{"compound": "LN (LiNbO3)", "space_group": "C2/m", "system": "+0.5% [010] uniaxial strain", "experiment": "unstrained LiNbO3 (R3c): volume = 10.61 Å³/atom (293 K, diffraction)", "method": "r2SCAN+rVV10", "V/N [Å3/atom]": 12}
{"compound": "B8N7P", "space_group": "Fmm2", "method": "vdW-DF-cx", "hole effective mass (harmonic mean over directions) [m0]": 0.861}
{"compound": "iridium ditelluride (IrTe2)", "space_group": "Pnnm", "method": "PBE", "remark": "without LO-TO splitting", "maximum zone-center phonon frequency (no LO-TO splitting) [cm-1]": 188}
{"compound": "NaCrSe2", "space_group": "R-3m", "method": "LDA", "remark": "doubtful", "hole effective mass (harmonic mean over directions) [m0]": 2.992}
{"compound": "w-boron nitride", "space_group": "P63mc", "system": "-1.6% (11-20) biaxial strain", "method": "PBEsol", "lattice strain perpendicular to the (11-20) planes [%]": 0.373}
{"compound": "In4As3N", "space_group": "P-43m", "method": "PBE", "density of states N(E) averaged over approximately E_F ± 0.2 eV [states/eV per atom]": 0.099}
{"compound": "β-tridymite silicon dioxide", "experiment": "volume = 15.23 Å³/atom (diffraction)", "method": "PBEsol", "V/N [Å3/atom]": 17}
{"compound": "zinc hafnium oxide (ZnHfO3)", "space_group": "Cm", "method": "SevenNet-l3i5 (machine-learned potential)", "V/N [Å3/atom]": 13}